AlTiTaO6 (space group P42nm)
functional: GGA-PBE
hole mass (harmonic mean over directions): 2.018 m_e

Sb2Te3 (space group R-3m)
functional: PBE+D3
volume: 33 Å³ per atom
measured: volume 31.97 Å³/atom (302 K, diffraction)

monoclinic In2GeSiO7 (space group Cm), -2% biaxial strain in the (010) plane
functional: GGA-PBEsol
mean electron mass: 0.30 electron masses

InP, +2% uniaxial strain along [111], other dimensions held
functional: r²SCAN+rVV10
hole mass (harmonic mean over directions): 0.161 m_e
measured: unstrained InP (F-43m): hole mass 0.56 m_e (300 K)

TaWSi4 (space group Cmmm), -2.25% uniaxial strain along [001], other dimensions held
functional: GGA-PBEsol
remark: without LO-TO splitting
top optical phonon: 419 cm⁻¹

trigonal AuSbPF (space group P3m1)
functional: PBE+D3(BJ)
energy of formation: -0.3 eV per atom

L12 Fe3Pt (space group Pm-3m), +2% biaxial strain in the (001) plane
functional: CHGNet 0.3.0 (machine-learned potential)
lowest optical phonon at the zone centre (negative if imaginary): -59.79 cm⁻¹

cubic ZrCoBi (space group F-43m)
functional: GGA-PBE
energy of formation: -0.5 eV per atom

L12 NbZn3 (space group Pm-3m)
functional: WC
elastic constant C44: 112.6 GPa
Poisson's ratio (Hill average): 0.251
longitudinal speed of sound in a polycrystal: 5.602 km/s
transverse speed of sound in a polycrystal: 3.228 km/s
elastic Debye temperature: 438.1 K

hexagonal NbWS4 (space group P-6m2), +3.38% shear strain between [1-100] and [11-20]
functional: PBE+D3(BJ)
mean distance to the nearest neighbour: 2.424 Å
shortest distance from W to its first shell of neighbours: 2.408 Å
longest distance from W to its first shell of neighbours: 2.434 Å

InGa2N3 (space group P63mc), +2% uniaxial strain along [11-20]
functional: r²SCAN
energy relative to the unstrained cell: 3.422 meV/atom
uniaxial stress, positive in tension: 4.418 GPa

stage-2 lithiated graphite (LiC12)
functional: PBE+D3(BJ)
lattice constant a: 4.289 Å
lattice constant c: 6.983 Å
density: 2.255 g/cm³
mean distance to the nearest neighbour: 1.499 Å
shortest distance from Li to its first shell of neighbours: 2.339 Å
longest distance from Li to its first shell of neighbours: 2.339 Å
measured: a = 4.29, c = 7.02 Å (in situ neutron powder diffraction)

tetragonal Zr3HfO8 (space group P-4m2), +2% biaxial strain in the (001) plane
functional: HSE06@PBE
calculated band gap: 5.8 eV

Al2Zr2O7 (space group C2/m)
functional: r²SCAN
remark: doubtful
calculated band gap: 4.1 eV

SrCoSO2 (space group P4/mmm)
functional: DFT-LDA
volume: 13 Å³ per atom

MnBi (space group P63/mmc), -1.2% biaxial strain in the (0001) plane
functional: GGA-PBEsol
volume: 21 Å³ per atom
measured: unstrained MnBi (P63/mmc): volume 24.50 Å³/atom (diffraction)